According to GGA-PBEsol, tetragonal PtNi2Cu3Al6 intermetallic in I4mm, #107 has a lattice constant a of 4.178 Å and a lattice constant c of 17.51 Å.
At the GGA-PBEsol level, tetragonal Mn3Co4Al intermetallic in I4/mmm, #139 shows a lattice constant a of 3.965 Å and a lattice constant c of 11.30 Å.
At the r²SCAN level, Ni substituting for Co in Ta2CrCo3 in R-3m (1 in 12) shows a lattice constant a of 4.804 Å, a lattice constant c of 11.40 Å, a mean distance from the doped site to its 6 nearest neighbours of 2.397 Å and a change in volume per atom of 0.165 %.
At the r²SCAN level, Mn substituting for Sc (next to 4 Ni, 1 Pd and 3 Zn) in Sc4PdNi2Zn in R-3m (1 in 16) shows a lattice constant a of 4.544 Å, a lattice constant c of 22.39 Å, a mean distance from the doped site to its 8 nearest neighbours of 2.729 Å and a change in volume per atom of -1.229 %.
According to r²SCAN, α′-Ag3In has a lattice constant a of 4.191 Å, a density of 9.891 g/cm³, a mean distance to the nearest neighbour of 2.963 Å and a shortest distance between two atoms of 2.963 Å. Experimentally, it has a = 4.144 Å (diffraction).
According to r²SCAN, a C dopant on a N site (C(N)) in orthorhombic Zr4BN2 in Cmcm, #63 (1 of 12 replaced) has a lattice constant a of 3.327 Å, a lattice constant b of 10.76 Å, a lattice constant c of 11.20 Å, a mean distance from the doped site to its 6 nearest neighbours of 2.295 Å and a change in volume per atom of 0.411 %.
According to r²SCAN, a P dopant on a N site (P(N)) in inverse perovskite Ti3InN (1 of 8 replaced) has a lattice constant a of 4.231 Å, a mean distance from the doped site to its 6 nearest neighbours of 2.279 Å and a change in volume per atom of 3.612 %.
According to r²SCAN, tetragonal palladium tin silicide Pd5SnSi in P4/mmm, #123 has a lattice constant a of 3.974 Å and a lattice constant c of 6.937 Å. In the lab, it shows a = 3.95, c = 6.959 Å (cell quoted from ICSD entry 649621).
At the GGA-PBEsol level, a Na dopant on a vanadium site (Na(V)) in orthorhombic magnesium vanadium oxide Mg3V2O8 in Cmce, #64 (1 of 4 replaced) shows a lattice constant a of 6.190 Å, a lattice constant b of 11.60 Å, a lattice constant c of 8.531 Å, a mean distance from the doped site to its 4 nearest neighbours of 2.180 Å and a change in volume per atom of 6.875 %.
At the r²SCAN level, TiSnS4 in P2221 shows a lattice constant a of 5.668 Å, a lattice constant b of 10.11 Å and a lattice constant c of 5.646 Å.
At the r²SCAN level, rhombohedral Sn2Si7C in R3m, #160 shows a lattice constant a of 3.867 Å and a lattice constant c of 47.82 Å.
At the r²SCAN level, trigonal CoPt2Ni3 intermetallic in P-3m1, #164 shows a lattice constant a of 2.642 Å, a lattice constant c of 12.46 Å, a density of 13.78 g/cm³, a mean distance to the nearest neighbour of 2.538 Å and a shortest distance between two atoms of 2.441 Å.
At the r2SCAN+D3(BJ) level, a P dopant on a Se site (P(Se)) (site 2 of 2) in triclinic TaW4S8Se2 in P1, #1 (1 of 4 replaced) shows a lattice constant a of 3.232 Å, a lattice constant b of 6.386 Å, a lattice constant c of 14.11 Å, a mean distance from the doped site to its 3 nearest neighbours of 2.393 Å and a change in volume per atom of -1.429 %.
According to r²SCAN, rhombohedral Y8C3NS4 in R-3m, #166 has a lattice constant a of 7.389 Å and a lattice constant c of 18.94 Å.
At the GGA-PBEsol level, orthorhombic ordered AlAs0.5Sb0.5 in Amm2, #38 shows a lattice constant a of 15.91 Å, a lattice constant b of 5.394 Å, a lattice constant c of 5.723 Å, a density of 5.085 g/cm³, a mean distance to the nearest neighbour of 2.648 Å and a shortest distance between two atoms of 2.597 Å.
According to r²SCAN, orthorhombic Ta4Au intermetallic in Fmmm, #69 has a lattice constant a of 3.446 Å, a lattice constant b of 4.569 Å, a lattice constant c of 22.72 Å, a density of 17.10 g/cm³, a mean distance to the nearest neighbour of 2.833 Å and a shortest distance between two atoms of 2.827 Å.
According to r²SCAN, Se substituting for O (site 2 of 3) in BaSrPtO3 in C2/m (1 in 18) has a lattice constant a of 13.87 Å, a lattice constant b of 4.024 Å, a lattice constant c of 7.687 Å, a mean distance from the doped site to its nearest neighbour of 2.389 Å and a change in volume per atom of 4.120 %.
At the r²SCAN level, a Pb dopant on a Zr site (Pb(Zr)) (6-fold site) in Zr3AlC2 MAX phase (1 of 18 replaced) shows a lattice constant a of 3.349 Å, a lattice constant c of 19.95 Å, a mean distance from the doped site to its 6 nearest neighbours of 2.492 Å and a change in volume per atom of 0.876 %.
At the GGA-PBEsol level, BeZnS2 in Pmn21 shows a lattice constant a of 3.592 Å, a lattice constant b of 7.233 Å, a lattice constant c of 5.096 Å, a density of 3.474 g/cm³, a mean distance to the nearest neighbour of 2.144 Å and a mean distance from Zn to its 4 nearest neighbours of 2.301 Å.
According to r²SCAN, Nb10Si6C in P-31m has a lattice constant a of 7.567 Å and a lattice constant c of 5.248 Å.
According to GGA-PBEsol, an Au dopant on a Cu site (Au(Cu)) in tetragonal zirconium copper silicide ZrCuSi2 in P4/nmm, #129 (1 of 8 replaced) has a lattice constant a of 3.690 Å, a lattice constant c of 9.025 Å, a mean distance from the doped site to its 8 nearest neighbours of 2.578 Å and a change in volume per atom of 1.353 %.
At the GGA-PBEsol level, monoclinic magnesium mercury zinc telluride MgHg2Zn3Te6 in Cm, #8 shows a lattice constant a of 23.12 Å, a lattice constant b of 4.422 Å, a lattice constant c of 7.275 Å and a β of the conventional cell of 90.18 °.
According to r²SCAN, tetragonal Au3Ag2 intermetallic in P4/m, #83 has a lattice constant a of 6.486 Å and a lattice constant c of 4.132 Å.
At the GGA-PBEsol level, a Si dopant on an Al site (Si(Al)) (next to 4 Sb) in trigonal In2AlAsSb2 in P3m1, #156 (12.5% Si-doped) shows a lattice constant a of 4.428 Å, a lattice constant c of 21.62 Å, a mean distance from the doped site to its 4 nearest neighbours of 2.650 Å and a change in volume per atom of 0.178 %.
According to r²SCAN, a sheet of In6Ga2TeSe7 has a lattice constant a of 4.010 Å, a lattice constant b of 13.89 Å and a height between the outermost atoms of 5.396 Å.
According to r²SCAN, tetragonal ZrNb11Mo20 intermetallic in I4/mmm, #139 has a lattice constant a of 9.070 Å and a lattice constant c of 12.82 Å.
At the GGA-PBEsol level, cubic HfNbMn2 intermetallic in Fm-3m, #225 shows a lattice constant a of 6.139 Å, a density of 10.94 g/cm³, a mean distance to the nearest neighbour of 2.658 Å and a shortest distance between two atoms of 2.658 Å.
According to r²SCAN, CaLa4Ag5 in P4/mmm has a lattice constant a of 3.788 Å and a lattice constant c of 19.02 Å.
According to r²SCAN, Hf substituting for Nb in NbRuCu in I4mm (1 in 9) has a lattice constant a of 3.254 Å, a lattice constant c of 8.288 Å, a mean distance from the doped site to its 10 nearest neighbours of 2.723 Å and a change in volume per atom of 0.635 %.
According to r²SCAN, Pb substituting for Si (4-fold site) in Sr2MgPd4Si3 in P-4m2 (1 in 12) has a lattice constant a of 4.346 Å, a lattice constant c of 10.35 Å, a mean distance from the doped site to its 4 nearest neighbours of 2.852 Å and a change in volume per atom of 2.026 %.
According to GGA-PBEsol, orthorhombic yttrium nickel telluride Y5Ni2Te in Fmmm, #69 has a lattice constant a of 10.69 Å, a lattice constant b of 10.69 Å and a lattice constant c of 13.18 Å.
At the r²SCAN level, a Sb dopant on a Cu site (Sb(Cu)) in orthorhombic strontium copper oxide SrCu2O3 in Cmmm, #65 (1 of 12 replaced) shows a lattice constant a of 3.957 Å, a lattice constant b of 11.57 Å, a lattice constant c of 3.537 Å, a mean distance from the doped site to its 4 nearest neighbours of 2.063 Å and a change in volume per atom of 2.239 %.